Calculated properties

PBE predicts that a neutral vacancy on the N sublattice (V(N)) (site 1 of 2) in TiZrN2O (Cc, monoclinic) (30-atom cell, from the pure elements) has a formation energy E_f of 3.16 eV.
PBE gives an isolated sheet of Bi2Sb3AsSe2Te7 a mean distance to the closest neighbouring atom of 2.951 Å, a thickness t measured between outermost atomic centres of 7.400 Å, a length of lattice vector a of 4.252 Å, a b-axis length of 22.20 Å, a mean separation ⟨d⟩ between antimony and its 6 closest neighbors of 3.060 Å and a mean separation ⟨d⟩ between arsenic and its 6 closest neighbors of 2.938 Å.
HSE06 predicts that an isolated sheet of Sb2SSeTe (remark: doubtful) has an ionization potential (IP) of 6.16 eV.
PBEsol gives the (110) face of Hf-Ru-Ni compound Hf2RuNi (P4/mmm, tetragonal) (4.5 Å film) a density of states N(E) averaged over approximately E_F ± 0.2 eV of 0.650 states/eV per atom.
PBE gives the hafnium zirconium oxide HfZrO4 (Cmmm, orthorhombic) a length of lattice vector a of 6.903 Å, a b-axis length of 6.920 Å, a unit-cell edge length c of 3.248 Å, a ρ of 7.144 g cm⁻³, a mean distance to the closest neighbouring atom of 2.108 Å and a shortest interatomic distance of 2.108 Å.
r²SCAN predicts that the (110) face of aluminum arsenide AlAs (6.0 Å film) has a surface formation energy of 0.91 J/m².
revPBE gives a Ta substitutional on W (Ta(W)) in tungsten rhenium oxide W2ReO9 (P-3m1, trigonal) (25% Ta) a density of states N(E) averaged over approximately E_F ± 0.4 eV of 0.114 states/eV per atom.
r2SCAN+D3(BJ) predicts that corundum-type Rh2O3 has a theoretical E_g of 0.99 eV. In the lab, it shows a band gap of 1.4 eV (I).
r²SCAN predicts that SnSi2O6 (C222) (remark: doubtful: the cell and its end members may not have kept one structure) has a mixing enthalpy with respect to P6422 SiO2 and P6422 SnO2 of 3.000 meV atom⁻¹.
LDA gives SnGe3Se2S2 (Pm, monoclinic) a theoretical E_g of 0.72 eV.
PBE predicts that orthorhombic NiGe (010) (6.9 Å film) has a density of states N(E) averaged over approximately E_F ± 0.4 eV of 0.521 states/eV per atom.
PBE gives a neutral As vacancy (next to 6 Te) in As2Sb2SeTe5 (Cm) (30-atom cell) a theoretical maximum gap around the Fermi energy of 0.301 eV and a theoretical E_gap (HOMO-LUMO) of 0.000 eV.
PBEsol gives a Ga substitutional on Si (Ga(Si)) in Sn3Si3N8 (P-6, hexagonal) (1 in 6) a substitution energy of 3.08 eV.
mBJ gives the yttrium tantalum niobium oxide Y2TaNbO8 (C2, monoclinic) a theoretical maximum gap around the Fermi energy of 4.392 eV and a theoretical E_gap (HOMO-LUMO) of 4.392 eV.
r2SCAN+rVV10 predicts that Ti3CN2 (I4/mmm, tetragonal) has a density of states N(E) averaged over approximately E_F ± 0.2 eV of 0.343 states/eV per atom.
PBE gives the (110) surface of ScAlN2 (P4/mmm) (6.4 Å film) an EA of 2.15 eV.
PBE gives a neutral P vacancy in Mg2PCl (P3m1) (36-atom cell) a total spin magnetic moment of the cell of 0.999 Bohr magnetons and a maximum local spin moment of 0.021 Bohr magnetons.
PBEsol predicts that hcp Ni has a length of lattice vector a of 2.445 Å, a unit-cell edge length c of 4.021 Å, a ρ of 9.365 g cm⁻³, a mean distance to the closest neighbouring atom of 2.445 Å and a shortest interatomic distance of 2.445 Å. When it is measured, a = 2.5, c = 4.09 Å (α, hcp). When Ni (Fm-3m) is measured, the density is 8.85 g/cm³ (99.5% pure).
PBE gives Pt4Ni2GeSi5 (Pm, monoclinic) a ρ of 10.86 g cm⁻³, a mean distance to the closest neighbouring atom of 2.409 Å, a length of lattice vector a of 5.964 Å, a b-axis length of 3.416 Å, a unit-cell edge length c of 8.344 Å and a lattice parameter β (conventional cell) of 91.80 degrees.
PBE gives the (11-20) face of indium gallium nitride InGaN2 (R3m, rhombohedral) (6.8 Å film) a mean distance to the closest neighbouring atom of 1.963 Å, a z_max − z_min of the slab's atomic positions of 5.457 Å and a shortest interatomic distance of 1.877 Å.
PBEsol predicts that the (10-10) face of Pd-Au compound PdAu (R-3m, rhombohedral) (5.7 Å film) has a surface formation energy of 1.62 J/m².
PBEsol+D3(BJ) predicts that Na3LiO2 (Pn-3m) (remark: doubtful) has a m_h* (harmonic average over directions) of 4.233 mₑ.
PBEsol predicts that the (11-20) surface of Ca4Sb2Se (P-6m2) (12.4 Å film) has an EA of 2.77 eV.
PBEsol predicts that SnHfGe2O8 (P2/m, monoclinic) has a V/N of 10.9 Å3/atom.
WC predicts that the magnesium cadmium mercury selenide MgCd2HgSe4 (Cm, monoclinic) (remark: doubtful: it includes the strain energy of another functional's geometry) has a ΔE_f of -0.64 eV per atom.
r²SCAN gives a neutral Al-on-Ga antisite (Al(Ga)) in gallium aluminum oxide GaAl3O6 (R3, rhombohedral) (40-atom cell) a theoretical maximum gap around the Fermi energy of 6.130 eV and a theoretical E_gap (HOMO-LUMO) of 6.130 eV. Experimentally, GaAl3O6 (alloy, R-3c) has a band gap of 7.88 eV (film, XPS energy-loss onset).
HSE06@PBE predicts that Ga10P8SbAs (Pm) has a theoretical E_g of 1.04 eV.
LDA predicts that the tin zinc oxide Sn3ZnO4 (Pmm2, orthorhombic) has a theoretical E_g of 0.76 eV.
PBE predicts that the (100) surface of TaNbAsP (Imm2) (5.0 Å film) has a density of states N(E) averaged over approximately E_F ± 0.2 eV of 0.713 states/eV per atom.
PBE gives the W-Mo compound W2Mo (Cmmm, orthorhombic) a length of lattice vector a of 4.497 Å, a b-axis length of 9.540 Å, a unit-cell edge length c of 4.489 Å, a ρ of 15.99 g cm⁻³, a mean distance to the closest neighbouring atom of 2.750 Å and a shortest interatomic distance of 2.750 Å.
r²SCAN predicts that Pd2GeSi (100) (P21, monoclinic) (4.9 Å film) has a vacuum work function of 4.52 eV.
PBEsol predicts that a neutral vacancy on the Zr sublattice (V(Zr)) (site 2 of 2) in zirconium niobium carbide Zr3NbC4 (R-3m, rhombohedral) (32-atom cell) has a density of states N(E) averaged over approximately E_F ± 0.4 eV of 0.319 states/eV per atom.